Simulation summary

[BLYP] Mn-Ir-Pt-Sn compound Mn₄Ir₃PtSn₄ (P4̄3m), ↑↑↓↓ spin order: largest atomic spin magnetic moment = 3.466 μB, density of states N(E) averaged over approximately E_F ± 0.4 eV = 0.699 states/eV per atom
[PBEsol] In4P3Bi (I-42m): single-crystal elastic constant C44 = 34.23 GPa, Poisson's ratio (Voigt–Reuss–Hill average) = 0.300, longitudinal sound speed in the polycrystalline material = 4.017 km/s, polycrystalline transverse sound velocity = 2.147 km/s, elastic-constant Debye temperature T_D = 235.0 K
[rVV10] MnCl2 (P21), on the lattice of CrCl2: ⟨d_NN⟩ = 2.484 Å, average nearest-neighbor distance at the 4-coordinate Mn site = 2.497 Å
[HSE06+BSE] calcium lanthanum lead oxide CaLa₂PbO₆ (R3̄) (remark: doubtful): exciton binding energy (lowest direct state) = 0.852 eV, lowest optically allowed excitonic transition energy = 4.114 eV, strong-absorption onset (α = 10 μm⁻¹) = 3.967 eV, reflectance at 589 nm = 12.76 %, RI at 589 nm = 2.111
[PBEsol] Zr4MoGa3 (I4/mcm), at 4 GPa: density of states N(E) averaged over approximately E_F ± 0.4 eV = 0.885 states/eV per atom
[PET-OMat-S+D3(BJ) (machine-learned potential)] S (P21/c), -1.2% biaxial strain in the (100) plane: average volume per atom = 22.8 Å^3/atom; vs measured: unstrained S (P21/c): volume = 24.41 Å³/atom (diffraction)
[PBEsol] Ru-Al-Co compound Ru₃AlCo₃ (R3m) (remark: not the ground state): net magnetization = 0.53 Bohr magnetons per atom
[HSE06] CdGaSbS (R3m): calculated bandgap energy = 0.89 eV
[r2SCAN] hafnium molybdenum carbide Hf₂Mo₂C₃ (R3̄m): ΔH_f = -0.33 eV per atom
[rSCAN] Co-Pt compound CoPt₃ (P4/mmm): longitudinal sound speed in the polycrystalline material = 4.482 km/s, polycrystalline transverse sound velocity = 2.248 km/s, elastic-constant Debye temperature T_D = 309.0 K
[LDA] C40 CrSi₂, (0001) biaxial strain, ε = -0.75%: calculated lowest direct bandgap = 0.546 eV; vs measured: unstrained CrSi2 (P6222): smallest direct gap = 0.67 eV (optical absorption)
[EV93] Cr-Pt compound CrPt₄ (I4/m) (remark: not the ground state): net magnetization = 0.53 Bohr magnetons per atom